Computed values

When Cu4InLa [No. 216] (+2% equibiaxial strain in (001)) is calculated with PBEsol, the energy relative to the unstrained cell is 5.040 meV/atom and the mean in-plane stress, positive in tension is 2.369 GPa. We ran r²SCAN on AlIrLi2O4 [No. 10] and found that its electron effective mass is 1.00 m_e. We ran HSE06 on CaIn2O6Sn [No. 146] and found that its calculated smallest direct gap is 3.460 eV. When Ba2Cd6BiSb [Amm2] is calculated with HSE06, the density of states within about 0.2 eV of the Fermi level is 0.191 states/eV per atom. We ran HSE06 on Pt2Cu5Ni [I4/mmm] (+2% biaxial strain in the (100) plane, other dimensions held) and found that its energy relative to the unstrained cell is 11.38 meV/atom and its mean in-plane stress, positive in tension is 6.849 GPa. When ordered Ge0.8Sn0.1Si0.1 [No. 8] is calculated with GFN1-xTB (tight binding), the highest zone-centre vibration of the computed cell is 305.1 cm⁻¹ and the energy of mixing from Ge4Si and Ge4Sn in the C2/m structure is 2.620 meV/atom. When Ga4In2PSb5 [No. 156] (+1.2% equibiaxial strain in (11-20)) is calculated with MACE-MPA-0 (machine-learned potential), the energy relative to the unstrained cell is 2.507 meV/atom and the mean in-plane stress, positive in tension is 1.092 GPa. We ran r²SCAN on BeP2Si [No. 122] and found that its density is 2.466 g/cm³, its mean distance to the nearest neighbour is 2.194 Å, its lattice constant a is 5.115 Å, its lattice constant c is 10.20 Å and its mean distance from the Be site to its 4 nearest neighbours is 2.176 Å. We ran PBEsol on lithium peroxide [No. 12] and found that its lowest optical phonon at the zone centre (negative if imaginary) is 215.0 cm⁻¹, its mean electronic relative permittivity is 2.899 and its long-wavelength refractive index (mean over directions) is 1.703. We ran PBEsol on A15 trimolybdenum silicide [No. 223] (remark: doubtful) and found that its density of states within about 0.2 eV of the Fermi level is 0.409 states/eV per atom. When IrNi2PtSi2 [No. 99] is calculated with PBEsol, the volume is 12.3 Å³/atom. When Ba2Mg2OSb2 [No. 194] is calculated with N12-SX, the calculated smallest direct gap is 1.894 eV. When ordered Au2Sn0.5Si0.5Bi2 [No. 6] is calculated with PBEsol, the longitudinal speed of sound in a polycrystal is 2.626 km/s, the transverse speed of sound in a polycrystal is 1.005 km/s and the elastic Debye temperature is 115.9 K. When lithium niobate [No. 2] is calculated with r²SCAN, the volume is 12.3 Å³/atom. In the lab, LiNbO3 (R3c) shows a volume of 10.55 Å³/atom (diffraction). When Zn4Pt2GaSi [P-6m2] is calculated with r²SCAN, the formation energy is -0.42 eV/atom. When BCuS2 [No. 122] (+1.5% equibiaxial strain in (100)) is calculated with PET-OMAD-S (machine-learned potential), the volume is 14.0 Å³/atom. When Cu2Co [P-3m1] is calculated with optPBE-vdW, the magnetic moment is 0.50 μB/atom. We ran HISS on Nb2GaB [Cm] and found that its volume is 14.9 Å³/atom. When OTi3 [No. 167] is calculated with HISS, the calculated band gap is 0.00 eV. When Pb4SSe4Sr [No. 71] is calculated with HSE06, the formation energy is -0.93 eV/atom. When ordered Cu2SnSTe0.5Se1.5 [No. 1] is calculated with PBEsol, the formation energy is -0.24 eV/atom. We ran AM05 on ordered InAs0.75Sb0.25 [No. 160] (remark: doubtful: it includes the strain energy of another functional's geometry) and found that its formation energy is -0.17 eV/atom. When GaRuSr2 [No. 160] (P = 1.5 GPa) is calculated with r²SCAN, the density of states within about 0.2 eV of the Fermi level is 0.810 states/eV per atom and the mean Fermi velocity is 3.708 10⁵ m/s. We ran mBJ on ordered AgGaSe0.5S0.5Te [No. 1] and found that its calculated smallest direct gap is 1.459 eV. When NaAlSi [P-6m2] is calculated with PET-MAD-S 1.6 (machine-learned potential), the volume is 23.3 Å³/atom. Experimentally, NaAlSi (P4/nmm) has a volume of 21.03 Å³/atom (diffraction). When FeMn2Pd [No. 25] (P = 4 GPa) is calculated with PBEsol (remark: doubtful), the density of states within about 0.2 eV of the Fermi level is 1.068 states/eV per atom, the mean Fermi velocity is 2.624 10⁵ m/s, the spin polarisation near the Fermi level is 14.72 % and the largest spin moment on one atom is 2.109 μB. When PdSbAs [Pmn21] (+0.8% biaxial strain in the (001) plane) is calculated with PBEsol, the volume is 21.1 Å³/atom. We ran HSE06 on Mo3PtRh2 [No. 123] (at the lattice parameters of V3Rh2Pt) and found that its calculated band gap is 0.00 eV. When Ag2BeSe4Ti [No. 82] (P = 1 GPa) is calculated with HSE06, the lowest optical phonon at the zone centre (negative if imaginary) is 32.03 cm⁻¹. When ordered Hf0.5Zr0.5GeAs [No. 99] is calculated with HSE06, the formation energy is -0.79 eV/atom. When ordered MgS0.25Se0.75 [No. 221] (+1.6% uniaxial deformation along [110]) is calculated with PET-OMAD-S (machine-learned potential), the mean lattice thermal conductivity at 300 K is 7.591 W/(m K) and the mean lattice thermal conductivity at 300 K with a single isotope of each element is 7.707 W/(m K). We ran optB88-vdW on Ta2VCo2Ni [C2/m] and found that its calculated band gap is 0.00 eV.